Simulation summary

crystal & symmetry & theory & result & experiment \\
\hline
rubidium hafnium nitride RbHf$_2$N$_3$ & #139 & HSE06 & calculated minimum direct band gap 2.42 eV; density ρ 8.60 g/cm^3 & - \\
NaAsTe$_2$ & #166 & HSE06 & calculated minimum direct band gap 1.55 eV & - \\
CdSb2S3I2 & C2/m & HSE06 & calculated minimum direct band gap 1.93 eV & - \\
aluminum oxide Al$_2$O$_3$ & #36 & HSE06 & calculated minimum direct band gap 6.05 eV; density ρ 2.57 g/cm^3; formation energy ΔE$_{cp}$ relative to the most competing phases 71 meV atom⁻¹ & Al2O3 (corundum, R-3c): density = 4 g/cm³ (298 K); Al2O3 (α, R-3c): band gap = 8.8 eV (300 K) \\
Hg$_2$SbF$_7$ & #63 & HSE06 & calculated minimum direct band gap 3.75 eV & - \\
ZrNI & #137 & HSE06 & calculated minimum direct band gap 2.35 eV & - \\
lithium copper iodide LiCu$_5$I$_6$ & #156 & HSE06 & calculated minimum direct band gap 3.10 eV & - \\
thallium mercury bromide Tl$_3$HgBr$_5$ & #123 & HSE06 & calculated minimum direct band gap 2.80 eV & - \\
TlAsO3 & P-31m & HSE06 & calculated minimum direct band gap 4.52 eV; density ρ 5.12 g/cm^3; formation energy ΔE$_{cp}$ relative to the most competing phases -38 meV atom⁻¹ & - \\
ThNF & #166 & HSE06 & calculated minimum direct band gap 3.29 eV & band gap = 3.0 eV (approximate experimental value) \\
TlP$_2$N$_3$F$_2$ & #150 & HSE06 & calculated minimum direct band gap 5.72 eV & - \\
rhombohedral calcium hexafluorosilicate & R3, #146 & HSE06 & calculated minimum direct band gap 10.35 eV & - \\
sodium cadmium arsenide NaCdAs & #29 & r²SCAN & calculated minimum direct band gap 0.68 eV & - \\
cubic AlLiK$_2$F$_6$ & - & HSE06 & calculated minimum direct band gap 10.22 eV & - \\
potassium actinium sulfide KAcS$_2$ & #194 & HSE06 & calculated minimum direct band gap 3.83 eV & - \\
Y$_2$BaS$_2$F$_4$ & #107 & optB86b-vdW & calculated minimum direct band gap 1.16 eV & - \\
ZnAu(CN)3 & Aem2 & r²SCAN & calculated minimum direct band gap 3.97 eV & - \\
Sn$_3$I$_8$Cl$_{12}$ & #5 & HSE06 & calculated minimum direct band gap 2.17 eV & - \\
NbKSeBr$_4$ & #5 & HSE06 & calculated minimum direct band gap 2.52 eV & - \\
B$_5$C$_2$N$_5$ & #156 & r²SCAN & calculated minimum direct band gap 6.47 eV & - \\
SrGeF4 & P4/nmm & HSE06 & calculated minimum direct band gap 5.32 eV & - \\
Ca$_2$TlSbTe$_4$ & #11 & HSE06 & calculated minimum direct band gap 0.96 eV & - \\
WB$_2$O$_6$ & #5 & HSE06 & calculated minimum direct band gap 4.13 eV; calculated energy gap including spin-orbit interaction 3.94 eV & - \\
K$_3$GeO$_3$NH$_2$ & #2 & r²SCAN & calculated minimum direct band gap 4.03 eV & - \\
sodium magnesium tin sulfide Na$_2$MgSnS$_4$ & #10 & r²SCAN & calculated minimum direct band gap 1.34 eV & - \\
BePo & #186 & HSE06 & calculated minimum direct band gap 2.46 eV; density ρ 7.26 g/cm^3; formation energy ΔE$_{cp}$ relative to the most competing phases 5 meV atom⁻¹ & BePo (sphalerite, F-43m): density = 7.3 g/cm³ \\
TlSe-type TlS & - & r2SCAN+rVV10 & calculated minimum direct band gap 1.18 eV & TlS (α-NaFeO2 type, R-3m): optical gap = 1.0 eV (normal conditions, approximate, optical absorption) \\
GeNF & P213 & HSE06 & calculated minimum direct band gap 3.44 eV & - \\
ilmenite NaSbO$_3$ & #148 & HSE06 & calculated minimum direct band gap 4.93 eV & band gap = 3.6 eV (ilmenite) \\
Zr$_5$Po$_3$Cl$_{22}$ & #1 & HSE06+D3 & calculated minimum direct band gap 1.67 eV; density ρ 3.57 g/cm^3; formation energy ΔE$_{cp}$ relative to the most competing phases 41 meV atom⁻¹ & - \\
T-NbYO$_4$ & - & HSE06 & calculated minimum direct band gap 5.64 eV & NbYO4 (C2/c): band gap = 4.4 eV (transmittance) \\
Ga$_2$Cu$_2$Te$_3$Se & #5 & HSE06 & calculated minimum direct band gap 1.28 eV & - \\